Within DFT-PBEsol, D019 InNi₃ (+4.5% equibiaxial strain in (11-20)) is found to have a theoretical E_g of 0.00 eV. As measured, unstrained InNi3 (P63/mmc) has a band gap of 0 eV (a metal, no gap).
Within GW (G0W0@PBEsol), ordered VCoSi₀.₂₅Ge₀.₇₅ in P-43m, #215 (at 4 GPa) is found to have a theoretical E_g of 1.02 eV.
GaAgSe₂O₈ in C2/m, #12 (-3% biaxial strain parallel to (001), zero out-of-plane strain) was studied in HSEsol, where its theoretical E_g equals 3.22 eV.
Within HISS, Z-phase CrTaN in P4/nmm, #129 (+1% equibiaxial strain in (100)) is found to have a theoretical E_g of 0.00 eV.
Au₃AgBr₃I in Cm, #8 was studied in PBEsol+SOC, where its theoretical E_g equals 1.86 eV.
ordered GaSb₀.₂As₀.₈ in I-4m2, #119 was studied in DFT-HSE06, where its theoretical E_g equals 0.92 eV.
ZrSSe in P3m1, #156 (+2% equibiaxial strain in (0001)) was studied in HSE06+D3(BJ), where its theoretical E_g equals 1.47 eV. Measurements on ZrSSe (P-3m1) find a band gap of 1.46 eV (single crystal, n-type, approximate).
Within r²SCANh, Ga₄NSbPAs in I-4, #82 is found to have a theoretical E_g of 0.80 eV.
NaAu2AlF6 in R-3 was studied in DFT-r2SCAN, where its theoretical E_g equals 1.03 eV.
CoFe7 in Fm-3m was studied in DFT (LDA), where its theoretical E_g equals 0.00 eV.
Within GLLB-SC, ordered BaGe₀.₅Si₀.₅N₂ in I-4, #82 is found to have a theoretical E_g of 4.57 eV.
Al3BN2P2 in P-4m2 was studied in r²SCAN+rVV10, where its theoretical E_g equals 0.68 eV.
Zn₂HgTe₃ in Imm2, #44 was studied in CAM-B3LYP, where its theoretical E_g equals 3.61 eV.
Ti₂Ba₃O₇ in Fmm2, #42 (-0.75% axial strain in the [010] direction) was studied in RS-DDH+SOC, where its theoretical E_g equals 4.31 eV.
CsGeSbBr6 in P312 (on the lattice of CsSnSbBr6) was studied in DFT (LDA), where its theoretical E_g equals 2.36 eV.
Within HISS, ordered HgIn₀.₅Al₀.₅Br₂ in Cm, #8 is found to have a theoretical E_g of 1.39 eV.